Computed values

Q: What does ωB97X give for cadmium mercury sulfide (CdHgS2) (R3m, #160) ((10-10) in-plane biaxial strain of +0.75%)?
A: The calculated min. direct gap is 5.421 eV.

Task: estimate the PBEsol0 result for C4 Cl3 Co1 O4 Si1 (R3, #146) (P = 3 GPa).
Answer: calculated min. direct gap 6.055 eV

Q: What does r2SCAN+D3(BJ) give for Kr (R-3m, #166)?
A: The calculated min. direct gap is 8.046 eV.
As measured, Kr (solid, Fm-3m) has a band gap of 11.62 eV (4.2 K, exciton absorption series limit).

Q: What does HSE06 give for Ga1 O4 Sb1 (C2/m, #12)?
A: The calculated min. direct gap is 3.337 eV.

Task: estimate the DD-PBE0 result for strontium lead fluoride (SrPbF6) (R-3, #148).
Answer: calculated min. direct gap 6.982 eV

Task: estimate the HSE06 result for barium tin fluoride (BaSnF6) (Fm-3m, #225).
Answer: calculated min. direct gap 8.134 eV

Task: estimate the PBEsol result for gallium aluminum nitride (GaAl2N3) (Amm2, #38) (lattice parameters set to InAl2N3 values).
Answer: calculated min. direct gap 1.336 eV
As measured, GaAl2N3 (alloy, P63mc) has a band gap of 4.87 eV (film, optical transmittance and reflectance).

Q: What does r2SCAN50 give for O6 S2 Se1 Yb6 (P-31m, #162) (remark: 4f levels left out)?
A: The calculated min. direct gap is 6.307 eV.

Task: estimate the HSE06 result for Cs2RbScF6 (Fm-3m).
Answer: calculated min. direct gap 8.651 eV

Task: estimate the rev-vdW-DF2 result for Pt1 S1 Se5 Sn2 (Cm, #8).
Answer: calculated min. direct gap 0.752 eV

Task: estimate the r2SCAN0 result for TlGaSeTe (P-6m2).
Answer: calculated min. direct gap 0.938 eV

Task: estimate the BEEF-vdW result for Hf2 N2 Se1 (P6_3/mmc, #194).
Answer: calculated min. direct gap 1.924 eV

Task: estimate the HSE06+D3 result for C16H22Br6F2N2Sn (P-1, #2).
Answer: calculated min. direct gap 3.363 eV
In experiments on it, the optical gap is 2.58 eV.

Q: What does r2SCAN give for Po1 Zn1 (P6_3mc, #186)?
A: The calculated min. direct gap is 0.162 eV.

Q: What does HSE06+D3 give for C5 Fe1 O5 (C2/c, #15) (under biaxial strain of +2% in the (001) plane, other dimensions fixed)?
A: The calculated min. direct gap is 4.962 eV, the E(ε) − E(0) is 0.106 meV per atom and the direction-averaged in-plane stress σip (positive for tension) is 0.338 GPa.

Task: estimate the HSE06+D3 result for tungsten sulfide (WS2) (P-6m2, #187) (P = 2 GPa).
Answer: calculated min. direct gap 2.408 eV
In the lab, WS2 (phase not stated) at ambient pressure shows a smallest direct gap of 1.93 eV (single crystal, 5 K, exciton transition at K point, optical absorption).